Calculated properties

Mn2Zn2Ta2O9 [P-3c1] / PBE+U / net magnetization 0.0 μB per atom
HfV2IrO8 [C2/m] / PET-OMat-S (machine-learned potential) / mean atomic volume 11 Å3/atom
TaC [P-62m] / SevenNet-0 (machine-learned potential) / Hill-averaged shear modulus GH 82.57 GPa / Hill Young's modulus EH 227.5 GPa / C11 390.7 GPa / C12 273.7 GPa / C13 238.9 GPa / C33 517.0 GPa [expt.: TaC (Fm-3m): shear modulus = 216 GPa (room-temperature experiment of Brown et al. 1966), Young's modulus = 560 GPa]
Ni5Si3 [Cmmm] / DFT-PBEsol (remark: without LO-TO splitting) / highest Γ-point phonon frequency 454 1/cm
ScAlO3 perovskite [Pnma] / WC / calculated direct band gap 4.837 eV
BaCa2F6 [P-3m1] / DFT-PBEsol / electron band mass 0.52 m₀
Hf2CN [Pmmn], -0.8% biaxial strain in the (100) plane / DFT-PBE / mean atomic volume 12 Å3/atom
GaPO4 [I-4] / DFT-PBE / C33 56.33 GPa / C44 21.59 GPa / longitudinal sound velocity vl (polycrystalline) 4.256 km/s / aggregate shear-wave velocity VS 2.607 km/s / elastic-constant Debye temperature TD 342.9 K
wurtzite CdTe [P6_3mc] / WC / calculated direct band gap 0.752 eV [expt.: CdTe (P63mc): band gap = 1.47 eV (film, UV-Vis absorption)]
HfTe2 [P6_3mc] / r2SCAN+rVV10 / electronic density of states near the Fermi level (within about 0.2 eV) 0.147 states/eV per atom / Hill-averaged shear modulus GH 17.06 GPa / Hill Young's modulus EH 42.07 GPa / C11 79.45 GPa / C12 15.85 GPa / C13 8.85 GPa
Zn2PbAs [Pm] / MACE-MPA-0 (machine-learned potential) (remark: doubtful) / formation energy 0.1 eV atom⁻¹
Mo3Mn5Ni3Al [P3m1] / DFT-PBE / net magnetization 0.0 μB per atom